r2SCAN+U predicts that La$_2$NpO$_4$S in Amm2, No. 38 has a highest vibration at Γ, without the longitudinal shift of 579 cm⁻¹. r2SCAN+rVV10 gives SeO$_2$ (selenious anhydride) in P2$_1$2$_1$2$_1$, No. 19 a highest vibration at Γ, without the longitudinal shift of 957 cm⁻¹, a strongest Raman line between 700 and 1400 cm⁻¹ of 899 cm⁻¹, a scattering efficiency of the strongest Raman line between 700 and 1400 cm⁻¹ of 919.7 10⁻⁹ per cm and steradian, a share of the strongest Raman line between 700 and 1400 cm⁻¹ in the spectrum's area of 28 % and a scattering efficiency of all the Raman lines between 700 and 1400 cm⁻¹, longitudinal ones aside of 982.5 10⁻⁹ per cm and steradian. r²SCAN gives MoOF$_4$ (molybdenum tetrafluoride oxide) in P4/n, No. 85 a highest vibration at Γ, without the longitudinal shift of 973 cm⁻¹, a strongest Raman line between 700 and 1400 cm⁻¹ of 969 cm⁻¹, a scattering efficiency of the strongest Raman line between 700 and 1400 cm⁻¹ of 341.5 10⁻⁹ per cm and steradian, a share of the strongest Raman line between 700 and 1400 cm⁻¹ in the spectrum's area of 58 % and a scattering efficiency of all the Raman lines between 700 and 1400 cm⁻¹, longitudinal ones aside of 423.7 10⁻⁹ per cm and steradian. Experimentally, CuC2N3 (Cmcm) has a highest zone-centre phonon of 2294 cm⁻¹ (powder, Raman and infrared spectroscopy). r2SCAN+rVV10 predicts that CuC$_2$N$_3$ (copper(I) dicyanamide) in Cmcm, No. 63 has a highest vibration at Γ, without the longitudinal shift of 2397 cm⁻¹, a strongest Raman line between 120 and 400 cm⁻¹ of 254 cm⁻¹, a scattering efficiency of the strongest Raman line between 120 and 400 cm⁻¹ of 1863.9 10⁻⁹ per cm and steradian, a share of the strongest Raman line between 120 and 400 cm⁻¹ in the spectrum's area of 26 % and a scattering efficiency of all the Raman lines between 120 and 400 cm⁻¹, longitudinal ones aside of 2121.6 10⁻⁹ per cm and steradian. r2SCAN+rVV10 predicts that RuN$_3$Cl$_2$ in C2/m, No. 12 has a highest vibration at Γ, without the longitudinal shift of 2274 cm⁻¹, a strongest Raman line between 120 and 400 cm⁻¹ of 133 cm⁻¹, a scattering efficiency of the strongest Raman line between 120 and 400 cm⁻¹ of 706.1 10⁻⁹ per cm and steradian, a share of the strongest Raman line between 120 and 400 cm⁻¹ in the spectrum's area of 21 % and a scattering efficiency of all the Raman lines between 120 and 400 cm⁻¹, longitudinal ones aside of 1246.2 10⁻⁹ per cm and steradian. r²SCAN predicts that Sc$_3$TiN$_4$ in Cmmm, No. 65 has a highest vibration at Γ, without the longitudinal shift of 674 cm⁻¹. r²SCAN gives NaPd$_3$Ge$_2$ in P6/mmm, No. 191 a highest vibration at Γ, without the longitudinal shift of 240 cm⁻¹, a lowest optical vibration of 57 cm⁻¹ and a frequency of Na in step with its own copies of 121 cm⁻¹. r²SCAN gives ScCo$_2$B$_2$ in I4/mmm, No. 139 a highest vibration at Γ, without the longitudinal shift of 596 cm⁻¹, a lowest optical vibration of 230 cm⁻¹ and a root-mean-square frequency of the vibrations of 391 cm⁻¹. r²SCAN gives Pa$_2$BeB$_{10}$ in P4/mmm, No. 123 a highest vibration at Γ, without the longitudinal shift of 1304 cm⁻¹, a lowest optical vibration of 65 cm⁻¹ and a root-mean-square frequency of the vibrations of 642 cm⁻¹. r2SCAN+U gives ZnNi3O4 in Pm-3m a highest vibration at Γ, without the longitudinal shift of 478 cm⁻¹, a share of the strongest infrared line in the strength of all of 96 %, a strength of the strongest infrared line of 4388 km/mol per formula unit, a strength per volume of all the infrared lines of 61.81 km/mol per Å³ and a frequency of the strongest infrared line of 362 cm⁻¹. PBEsol+U predicts that BaCo(SO$_4$)$_2$ in P4/ncc, No. 130 has a highest vibration at Γ, without the longitudinal shift of 1243 cm⁻¹, a share of the strongest infrared line in the strength of all of 28 %, a strength of the strongest infrared line of 2047 km/mol per formula unit and a strength per volume of all the infrared lines of 45.64 km/mol per Å³. r²SCAN predicts that YGa2Al2 in I4/mmm has a highest vibration at Γ, without the longitudinal shift of 302 cm⁻¹, a lowest optical vibration of 91 cm⁻¹ and a frequency of Y in step with its own copies of 112 cm⁻¹. In experiments on ZrO2 (P42/nmc), the highest zone-centre phonon is 648 cm⁻¹ (tetragonal, powder, Raman spectroscopy). r²SCAN gives tetragonal zirconium(IV) oxide a highest vibration at Γ, without the longitudinal shift of 647 cm⁻¹, a strongest Raman line between 120 and 400 cm⁻¹ of 300 cm⁻¹, a scattering efficiency of the strongest Raman line between 120 and 400 cm⁻¹ of 388.4 10⁻⁹ per cm and steradian, a share of the strongest Raman line between 120 and 400 cm⁻¹ in the spectrum's area of 52 % and a scattering efficiency of all the Raman lines between 120 and 400 cm⁻¹, longitudinal ones aside of 504.8 10⁻⁹ per cm and steradian. r²SCAN gives NaIn$_4$ in I4/mmm, No. 139 a highest vibration at Γ, without the longitudinal shift of 178 cm⁻¹, a lowest optical vibration of 28 cm⁻¹ and a frequency of Na in step with its own copies of 74 cm⁻¹. r²SCAN predicts that Sc$_2$TaB$_6$ in P6/mmm, No. 191 has a highest vibration at Γ, without the longitudinal shift of 829 cm⁻¹, a lowest optical vibration of 162 cm⁻¹ and a root-mean-square frequency of the vibrations of 516 cm⁻¹. r²SCAN predicts that W$_2$Si$_3$O$_{12}$ in R$\bar{3}$c, No. 167 has a highest vibration at Γ, without the longitudinal shift of 1190 cm⁻¹, a share of the strongest infrared line between 770 and 1250 cm⁻¹ in the strength of all of 44 %, a strength of the strongest infrared line between 770 and 1250 cm⁻¹ of 12662 km/mol per formula unit, a strength per volume of all the infrared lines between 770 and 1250 cm⁻¹ of 86.40 km/mol per Å³ and a strongest infrared line between 770 and 1250 cm⁻¹ of 889 cm⁻¹.